First-principles data

When wurtzite indium monoantimonide (-1.5% equibiaxial strain in (0001)) is calculated with DFT-PBE, the mean atomic volume is 35.4 Å^3/atom. Experiment gives unstrained InSb (F-43m) a volume of 33.98 Å³/atom (diffraction). When HfZrTi2N4 [Pmmm] (+1.6% biaxial strain in the (010) plane) is calculated with DFT-PBEsol, the mean atomic volume is 10.9 Å^3/atom. We ran DFT-PBEsol on AlC<sub>2</sub>Nb<sub>3</sub> [P6<sub>3</sub>/mmc] (uniaxial strain ε = -0.5% along [0001]) and found that its mean atomic volume is 13.2 Å^3/atom. We ran DFT-PBEsol on ilmenite-type cadmium metastannate and found that its mean atomic volume is 13.1 Å^3/atom. When scandium orthoaluminate [R32] (uniaxial strain ε = +2% along [0001]) is calculated with rigid-ion Morse (force field), the mean atomic volume is 10.2 Å^3/atom. Measurements on unstrained ScAlO3 (Pnma) find a volume of 9.30 Å³/atom (293 K, diffraction). When ordered Ge<sub>0.25</sub>Si<sub>0.75</sub>O<sub>2</sub> [C2] (+4.5% equibiaxial strain in (001)) is calculated with PET-MAD-S 1.6 (machine-learned potential), the mean atomic volume is 15.8 Å^3/atom. We ran PBE+D3 on aluminium trichloride [C2/m] (-1.2% equibiaxial strain in (001)) and found that its mean atomic volume is 22.2 Å^3/atom. Experimentally, unstrained AlCl3 (C2/m) has a volume of 22.09 Å³/atom (diffraction). When GeN<sub>2</sub>OSi [Cm] (-1.5% equibiaxial strain in (001)) is calculated with PET-OMat-S (machine-learned potential), the mean atomic volume is 12.9 Å^3/atom. We ran PET-OMAD-S (machine-learned potential) on HfMo<sub>2</sub>P<sub>6</sub>Sr [Pma2] (+0.5% equibiaxial strain in (001)) and found that its mean atomic volume is 17.3 Å^3/atom. We ran DFT-PBE on Sn<sub>2</sub>W [P6<sub>4</sub>22] and found that its mean atomic volume is 19.9 Å^3/atom. We ran PET-OMAD-S (machine-learned potential) on Pb<sub>7</sub>Pt<sub>2</sub>Sn [Cm] and found that its mean atomic volume is 26.4 Å^3/atom. We ran DFT (LDA) on bütschliite C<sub>2</sub>CaK<sub>2</sub>O<sub>6</sub> (-1.5% equibiaxial strain in (0001)) and found that its mean atomic volume is 12.8 Å^3/atom. In the lab, unstrained C2CaK2O6 (R-3m) shows a volume of 13.83 Å³/atom (diffraction). We ran SevenNet-l3i5 (machine-learned potential) on β-Li2SO4 [P21/c] (-2% uniaxial strain along [010]) and found that its mean atomic volume is 12.2 Å^3/atom. Experimentally, unstrained Li2SO4 (P21/c) has a volume of 11.70 Å³/atom (diffraction). When AlCu [R-3m] is calculated with DFT (LDA), the mean atomic volume is 12.7 Å^3/atom. When AlCu (C2/m) is measured, the volume is 14.03 Å³/atom (diffraction). When perovskite calcium titanium trioxide [Pnma] (uniaxial strain ε = -1% along [001]) is calculated with PET-MAD-S 1.6 (machine-learned potential), the mean atomic volume is 11.1 Å^3/atom. In the lab, unstrained CaTiO3 (Pnma) shows a volume of 11.18 Å³/atom (298 K, diffraction). We ran DFT-PBEsol on beta-disodium disulfide (+0.5% equibiaxial strain in (0001)) and found that its mean atomic volume is 21.7 Å^3/atom. Measurements on unstrained NaS (R-3m) find a volume of 26.23 Å³/atom (diffraction).